Calculated properties

PBE predicts that LiMnPO4 (R-3) (remark: not the ground state) has an atomic volume of 12 A^3/atom. Experiment gives LiMnPO4 (Pnma) a volume of 10.81 Å³/atom (diffraction).